According to HSE06, Ag2CuVTe4 (P-42m) has a calculated E$_{gap}$ of 1.20 eV.

At the HSE06 level, Y$_{3}$PtZn$_{3}$Si$_{2}$ (P$\bar{6}$2m) shows a calculated E$_{gap}$ of 0.00 eV.

According to HSE06, the (010) surface plane of Sc$_{2}$S$_{3}$ (C2/c) (5.4 Å film) has a calculated E$_{gap}$ of 2.92 eV. When bulk Sc2S3 (Fddd) is measured, the band gap is 2.78 eV.

According to HLE17, HfZrMo$_{4}$O$_{16}$ (C2) has a calculated E$_{gap}$ of 3.01 eV.

At the LDA level, a thin (001)-oriented layer of TiPtAu (about 8 Å thick (on the ordered crystal's own axes), with Zn for the outermost Au) shows a calculated E$_{gap}$ of 0.00 eV.

At the LDA level, a sheet of CuAlTe2 (Pm) (1 layer) shows a calculated E$_{gap}$ of 1.14 eV. In the lab, bulk CuAlTe2 (I-42d) shows a band gap of 2.06 eV (approximate).

At the HSE06 level, the (110) surface plane of TiIrO$_{4}$ (I4$_{1}$md) (4.6 Å film) shows a calculated E$_{gap}$ of 0.00 eV.

According to HSE06, Sc$_{3}$CuAg$_{2}$Se$_{6}$ (P$\bar{3}$1m) has a calculated E$_{gap}$ of 1.37 eV.

According to PBEsol, a (110) film of Sr4Ca3 (about 10 Å thick ({110} on the underlying cubic axes), with Sc for the outermost Ca) has a calculated E$_{gap}$ of 0.00 eV.

At the r2SCAN+SOC level, the (100) surface plane of TiTa$_{2}$Ge$_{2}$ (P4/mbm) (13.4 Å film) shows a calculated E$_{gap}$ of 0.00 eV.

According to HSE06, the (100) surface plane of Mg$_{4}$ZnSe$_{5}$ (I$\bar{4}$m2) (6.2 Å film) has a calculated E$_{gap}$ of 3.25 eV.

At the HSE06 level, a thin (001)-oriented layer of MgHf$_{4}$N$_{5}$ (about 9 Å thick ({100} on the underlying cubic axes)) shows a calculated E$_{gap}$ of 0.00 eV.

According to MS0, PrPdGa (Pnma) has a calculated E$_{gap}$ of 0.00 eV.

According to HSE12s, the (10$\bar{1}$0) surface plane of TiNbMo$_{4}$Ru$_{2}$ (R$\bar{3}$m) (5.1 Å film) has a calculated E$_{gap}$ of 0.00 eV.

According to HSEsol, ZnIn2SiN4 (Fmm2) has a calculated E$_{gap}$ of 2.08 eV.

According to LDA, YInN$_{2}$ (Pmmm) has a calculated E$_{gap}$ of 0.72 eV.

According to HSE06, the (10$\bar{1}$0) surface plane of Y$_{3}$PtGa$_{3}$Sn$_{2}$ (P$\bar{6}$2m) (18.8 Å film) has a calculated E$_{gap}$ of 0.00 eV.

At the HSE06 level, NaAgIn2Te4 (I-42m) shows a calculated E$_{gap}$ of 1.06 eV.

According to HSE06, the (001) surface plane of Mg$_{5}$TiIr$_{6}$ (Immm) (13.0 Å film) has a calculated E$_{gap}$ of 0.00 eV.

At the HISS level, the (110) surface of Ti2RuNiSb2 (I-42d) (4.2 Å film) shows a calculated E$_{gap}$ of 0.91 eV.

According to HSE06, RhMnNi$_{2}$Se$_{8}$ (C2/m) (remark: not the ground state) has a calculated E$_{gap}$ of 0.00 eV.

According to HSE06, the (100) surface plane of Ti$_{2}$RuB$_{2}$ (P4/mbm) (11.6 Å film) has a calculated E$_{gap}$ of 0.00 eV.

According to HSE06, the (11$\bar{2}$0) surface plane of CaY$_{3}$ (P$\bar{6}$m2) (7.2 Å film) has a calculated E$_{gap}$ of 0.00 eV.

At the r2SCAN+D3(BJ)+SOC level, the (001) surface of ZrTa5Mo6 (Immm) (13.6 Å film) shows a calculated E$_{gap}$ of 0.00 eV.

According to BEEF-vdW, the (010) surface of Y2ZnSn (P21/m) (4.2 Å film) has a calculated E$_{gap}$ of 0.00 eV.

At the PBEsol level, the (100) surface plane of UPS (P4/nmm) (3.7 Å film) shows a calculated E$_{gap}$ of 0.00 eV. In the lab, bulk UPS (P4/nmm) shows a band gap of 0 eV (metallic, no gap).

At the HSE12s level, the (10$\bar{1}$1) surface plane of AlB2-type TiB$_{2}$ (P6/mmm) (12.1 Å film) shows a calculated E$_{gap}$ of 0.00 eV. Experimentally, bulk TiB2 (P6/mmm) has a band gap of 0 eV (a metal, no gap).

At the RS-DDH level, Cs$_{2}$KLi$_{3}$Se$_{3}$O$_{12}$ (Imm2) shows a calculated E$_{gap}$ of 8.56 eV.

At the HISS+SOC level, the (110) surface plane of TaW$_{2}$Mo (F$\bar{4}$3m) (11.2 Å film) shows a calculated E$_{gap}$ of 0.00 eV.

At the HSE06 level, the (11$\bar{2}$0) surface plane of CoOsF$_{6}$ (R$\bar{3}$) (13.0 Å film) shows a calculated E$_{gap}$ of 1.54 eV.

At the HSE06 level, the (11-20) surface of Hf4C2AsTe (P-6m2) (3.4 Å film) shows a calculated E$_{gap}$ of 0.00 eV.

At the r²SCAN level, the (101) surface of Ti3Sb (I4/mcm) (7.0 Å film) shows a calculated E$_{gap}$ of 0.00 eV. Measurements on bulk Ti3Sb (phase not stated) find a band gap of 0 eV (a metal, no gap).